First-principles data

KBaScWO6 (space group F-43m), (311) surface by DFT (r2SCAN) (remark: may be polar) => surface energy 1.31 J/m²
CoSi4 (space group P3121, No. 152), elements: metals by DFT (r2SCAN) => energy of the cheapest swap of two unlike atoms 2.16 eV
Ni2VPb (space group Cmcm) by DFT (r2SCAN) => volume 16.7 Å³ per atom
KMg2V4Si8O24 (space group P2, No. 3) by DFT (r2SCAN) (remark: the magnetic order is undecided) => largest atomic moment 1.76 μB, magnetisation 0.00 T, size of the spin polarisation at Fermi level 8 %, lead of parallel spins over the best other order 0.0 meV per magnetic atom
IrPtSn2 (space group P-3m1, No. 164) by optB86b-vdW => magnetic moment 0.00 μB per atom
MgPt2Sn3 (space group I-42d, No. 122) by DFT (PBEsol) => magnetic moment 0.00 μB per atom
Zr6ON (space group R32, No. 155) by RPBE => adsorption energy of H by RPBE -1.04 eV
Na2Mo6Se3S3 (space group P21/m, No. 11) by r²SCAN+rVV10 => computed band gap 0.00 eV
Al2SbAs (space group Pmm2) by G0W0 from r²SCAN (with r²SCAN's spin-orbit coupling added) => computed least direct gap by G0W0 with spin-orbit coupling 1.43 eV, computed excess of the least direct gap over the band gap by G0W0 with spin-orbit coupling 0.00 eV
Na4Ga3Ge3O12(BH4) (space group P-43n) by DFT (r2SCAN) => volume 13.9 Å³ per atom
Cs4CaI6 (space group R-3c, No. 167) by r²SCAN+rVV10 => magnetic moment 0.00 μB per atom
Na2SiO3 (space group Cmc21, No. 36) by DFT (PBEsol) => bulk modulus 64 GPa
Pd7Al12 (space group Pm, No. 6) by DFT (r2SCAN) => magnetic moment 0.00 μB per atom
CsC5 (space group C2/c) by r²SCAN+rVV10 => formation energy -0.06 eV per atom
BiAsO4 (space group P21/m, No. 11) by DFT (r2SCAN) => magnetic moment 0.00 μB per atom
SrRuGe3 (100) (space group I4mm, No. 107) by DFT (r2SCAN) => work function 3.78 eV
CuAsSe2 (space group Cmc21, No. 36) by r²SCAN+rVV10 => magnetic moment 0.00 μB per atom
Sr2LaV2O7 (space group I4/mmm) by DFT (r2SCAN) => density 5.82 g/cm³, energy above competing phases 7 meV/atom, cohesive energy 6.22 eV/atom, states at Fermi level 0.27 per eV per atom
alpha-AgGaO2 (space group R-3m), Zn on Ga's site by r²SCAN, against HSE06's band edges => dopant acceptor level above the valence-band top 0.11 eV, defect's deepest level, from the nearer band edge 0.11 eV
M'-LuTaO4 (space group P2/c) by GW (G0W0 from r²SCAN) => computed band gap 6.36 eV
BaLa11 (space group P-3m1, No. 164) by r²SCAN+rVV10 => volume 38.6 Å³ per atom
NaY2Al3Hf2O12 (space group I41/acd, No. 142) by PBEsol ΔSCF, scaled to measurement => estimated energy of Ce³⁺'s lowest 4f-5d absorption 3.07 eV
Sm2O3 (space group Ia-3, No. 206) by hybrid DFT (HSE06) (remark: 4f levels left out) => computed band gap 5.26 eV; vs experimental value: band gap = 5.0 eV (cubic)
Sc15N17 (space group P4/mmm, No. 123) by r²SCAN+rVV10 => magnetic moment 0.00 μB per atom